First-principles data

crystal & space group & case & method & remark & result & lab value \\
\hline
TiSnO4 & Cmmm & - & PBE & - & lattice constant a 6.693 Å; lattice constant b 6.717 Å; lattice constant c 3.093 Å; density 5.507 g/cm³; mean distance to the nearest neighbour 1.998 Å; shortest distance between two atoms 1.985 Å & - \\
SnSi₃CGe₃ & No. 160 & - & GFN1-xTB (tight binding) & - & density of states within about 0.4 eV of the Fermi level 0.151 states/eV per atom & - \\
CoAl & - & (001) film, about 12 Å thick (on the ordered crystal's own axes), with Si for the outermost Al & PBEsol & - & work function 5.08 eV & - \\
rock salt strontium telluride & - & Ba_{Sr}, 1 in 16 & LDA & doubtful: it includes the strain energy of another functional's geometry & substitution energy 0.08 eV & - \\
NbVO₅ & No. 8 & (010) facet, 3.7 Å film & HSE06 & - & electron affinity 4.22 eV & - \\
AuCuSn₂ & No. 164 & (10-10) facet, 7.3 Å film & PBEsol & - & mean distance to the nearest neighbour 2.629 Å; distance between the film's outermost nuclei 5.600 Å; shortest distance between two atoms 2.616 Å & - \\
GaAlO₃ & No. 148 & Pb_{Ga}, 1 in 8 & PBEsol & doubtful: it includes the strain energy of another functional's geometry & substitution energy 4.57 eV & - \\
HfZrN₂ & No. 123 & - & PBE & - & density of states within about 0.4 eV of the Fermi level 0.328 states/eV per atom; energy of mixing from HfN and ZrN in the Fm-3m structure 1.250 meV/atom & - \\
La₃ScCo₄Te₄ & No. 215 & - & PBEsol & - & electron effective mass 0.64 m_e & - \\
K₅SnAs₃ & No. 14 & Snᵢ×, 36-atom cell, from the pure elements & LDA & doubtful: it includes the strain energy of another functional's geometry & formation energy 0.86 eV & - \\
HgGeSb₂ & No. 160 & (11-20) facet, 6.7 Å film & LDA & - & density of states within about 0.2 eV of the Fermi level 0.593 states/eV per atom & - \\
PtNiGeSi & No. 31 & - & SevenNet-0 (machine-learned potential) & - & volume 14.5 Å³/atom & - \\
CoBi3 & Pnma & - & PBE & - & density of states within about 0.4 eV of the Fermi level 0.645 states/eV per atom & - \\
cerium nickel borocarbide & No. 139 & (100) facet, 3.6 Å film & PET-OMat-S (machine-learned potential) & - & surface energy 1.88 J/m2 & - \\
PtAsBr & P3m1 & sheet, 2 layers & PBE+D3(BJ) & doubtful & ionization potential 4.60 eV & - \\
calcium magnesium metasilicate & No. 148 & - & PBEsol & - & volume 11.2 Å³/atom & CaMgSi2O6 (C2/c): volume 10.98 Å³/atom (diffraction) \\